First-principles data

rock-salt hafnium carbide (Fm-3m, no. 225)
functional: PBEsol
density of states within about 0.2 eV of the Fermi level: 0.144 states/eV per atom
Drude plasma energy (mean over directions): 3.546 eV
resistivity times mean free path, ρλ (mean over directions): 27.06 10⁻¹⁶ Ω m²

erbium niobate (I-4m2, no. 119), +3% (001) biaxial strain
functional: PBEsol
remark: doubtful
density of states within about 0.2 eV of the Fermi level: 1.058 states/eV per atom
energy relative to the unstrained cell: 20.93 meV/atom

MnFeP2 (Pmn21), +4.5% shear strain between [001] and [100]
functional: PBEsol
density of states within about 0.2 eV of the Fermi level: 0.630 states/eV per atom
spin polarisation near the Fermi level: -50.10 %
largest spin moment on one atom: 0.738 μB
energy relative to the unstrained cell: 11.15 meV/atom
shear stress: 7.127 GPa

CCl4OSc4, two-dimensional crystal, isotropic in-plane strain of +1.5%
functional: PBEsol
density of states within about 0.2 eV of the Fermi level: 0.314 states/eV per atom
energy relative to the unstrained cell: 4.175 meV/atom
mean in-plane stress, positive in tension: 2.421 N/m

hexagonal CoGeMn, +0.8% (0001) biaxial strain
functional: PBE
density of states within about 0.2 eV of the Fermi level: 0.758 states/eV per atom
spin polarisation near the Fermi level: -8.55 %
largest spin moment on one atom: 2.741 μB
energy relative to the unstrained cell: 1.904 meV/atom
mean in-plane stress, positive in tension: 3.175 GPa
measured: CoGeMn (hexagonal Ni2In-type, P63/mmc): ordered moment = 2.4 μB (for Mn, NMR)

Ag5InSn2 (Pmm2), +2.4% biaxial strain in the (010) plane
functional: r2SCAN
density of states within about 0.2 eV of the Fermi level: 0.284 states/eV per atom
energy relative to the unstrained cell: 6.937 meV/atom
mean in-plane stress, positive in tension: 2.206 GPa

AsBInSb (Pmm2, no. 25)
functional: r2SCAN+rVV10
density of states within about 0.2 eV of the Fermi level: 0.429 states/eV per atom
mean Fermi velocity: 6.624 10⁵ m/s

Ge2SiSn3 (Imm2, no. 44), -2% (001) biaxial strain
functional: r2SCAN
remark: doubtful
density of states within about 0.2 eV of the Fermi level: 0.052 states/eV per atom

HfVMn (Imma)
functional: LDA (VWN)
density of states within about 0.2 eV of the Fermi level: 0.704 states/eV per atom

AuAgSn8 (C222)
functional: PBE
density of states within about 0.2 eV of the Fermi level: 0.481 states/eV per atom

HfO4V (Cmmm, no. 65)
functional: BLYP
density of states within about 0.2 eV of the Fermi level: 0.445 states/eV per atom
spin polarisation near the Fermi level: 100 %
largest spin moment on one atom: 1.040 μB

TiV2Si2C5 (R3m)
functional: PBE
density of states within about 0.2 eV of the Fermi level: 0.473 states/eV per atom

BrMoN (P-6m2, no. 187)
functional: rVV10
density of states within about 0.2 eV of the Fermi level: 0.876 states/eV per atom

Ca2Ag3Ga3 (Pm)
functional: PBEsol
density of states within about 0.2 eV of the Fermi level: 0.474 states/eV per atom

Fe2NiPt (P2/m, no. 10), uniaxial [010] strain of +3%
functional: r2SCAN
density of states within about 0.2 eV of the Fermi level: 0.850 states/eV per atom
spin polarisation near the Fermi level: -66.96 %
largest spin moment on one atom: 3.063 μB

CaLi2Si2 (I4/mmm, no. 139), under 6 GPa
functional: PBE
density of states within about 0.2 eV of the Fermi level: 0.285 states/eV per atom

FeCo4Ni3 (P-4m2)
functional: WC
density of states within about 0.2 eV of the Fermi level: 0.841 states/eV per atom
spin polarisation near the Fermi level: -63.48 %
largest spin moment on one atom: 2.691 μB

RuCo5Ni (Cm)
functional: PBEsol
density of states within about 0.2 eV of the Fermi level: 1.460 states/eV per atom
spin polarisation near the Fermi level: -39.86 %
largest spin moment on one atom: 1.737 μB

C2MnV (P-6m2, no. 187)
functional: LDA
density of states within about 0.2 eV of the Fermi level: 0.330 states/eV per atom

Cu4Ga4IrNi (P4mm, no. 99), uniaxial [001] strain of -2.25%
functional: PBEsol
density of states within about 0.2 eV of the Fermi level: 0.452 states/eV per atom
energy relative to the unstrained cell: 0.919 meV/atom
uniaxial stress, positive in tension: -1.184 GPa

Tl (Fm-3m), +3% shear strain between [001] and [110]
functional: PBE
density of states within about 0.2 eV of the Fermi level: 0.533 states/eV per atom
mean Fermi velocity: 11.66 10⁵ m/s

BrNNaTi (R3m, no. 160), +1% (11-20) biaxial strain
functional: PBEsol
density of states within about 0.2 eV of the Fermi level: 0.393 states/eV per atom
mean Fermi velocity: 1.802 10⁵ m/s
spin polarisation near the Fermi level: 34.01 %
largest spin moment on one atom: 0.719 μB
energy relative to the unstrained cell: 1.391 meV/atom
mean in-plane stress, positive in tension: 1.511 GPa

body-centered cubic niobium, under 4 GPa
functional: PW91
density of states within about 0.2 eV of the Fermi level: 1.519 states/eV per atom
mean Fermi velocity: 5.614 10⁵ m/s

HfN3NbZr (P3m1, no. 156), +2.4% (0001) biaxial strain
functional: r2SCAN
density of states within about 0.2 eV of the Fermi level: 0.328 states/eV per atom
energy relative to the unstrained cell: 17.56 meV/atom
mean in-plane stress, positive in tension: 10.11 GPa

MnNPSn (P3m1, no. 156), uniaxial [1-100] strain of +1%
functional: PBE
density of states within about 0.2 eV of the Fermi level: 0.497 states/eV per atom
mean Fermi velocity: 3.202 10⁵ m/s
spin polarisation near the Fermi level: -21.38 %
largest spin moment on one atom: 2.500 μB

HfSe2Te2Ti (P3m1, no. 156), -1.5% (0001) biaxial strain, out-of-plane dimension fixed
functional: r2SCAN+D3(BJ)
density of states within about 0.2 eV of the Fermi level: 0.247 states/eV per atom
energy relative to the unstrained cell: 4.805 meV/atom
mean in-plane stress, positive in tension: -1.735 GPa

LaLuNi2O6 (Imm2), spins alternating (110) planes
functional: SCAN
density of states within about 0.2 eV of the Fermi level: 0.440 states/eV per atom
largest spin moment on one atom: 0.610 μB

NbS4W (Cm, no. 8), +2% (100) biaxial strain
functional: SCAN
density of states within about 0.2 eV of the Fermi level: 0.374 states/eV per atom

C2Hf2SiZr (P3m1, no. 156), -2.4% (0001) biaxial strain
functional: PBEsol
density of states within about 0.2 eV of the Fermi level: 0.266 states/eV per atom
energy relative to the unstrained cell: 19.90 meV/atom
mean in-plane stress, positive in tension: -9.312 GPa

AgCuPdSn (R3m, no. 160), under 3 GPa
functional: r2SCAN
density of states within about 0.2 eV of the Fermi level: 0.307 states/eV per atom

FeNi2Pt (Pmmm, no. 47), +2.4% (001) biaxial strain, out-of-plane dimension fixed
functional: LDA
density of states within about 0.2 eV of the Fermi level: 1.232 states/eV per atom
mean Fermi velocity: 2.419 10⁵ m/s
spin polarisation near the Fermi level: -51.99 %
largest spin moment on one atom: 2.738 μB
energy relative to the unstrained cell: 21.37 meV/atom
mean in-plane stress, positive in tension: 11.75 GPa

MoSe4Ta (Cm, no. 8), +2% (100) biaxial strain
functional: PBE+D3(BJ)
density of states within about 0.2 eV of the Fermi level: 0.516 states/eV per atom
energy relative to the unstrained cell: 9.927 meV/atom
mean in-plane stress, positive in tension: 3.879 GPa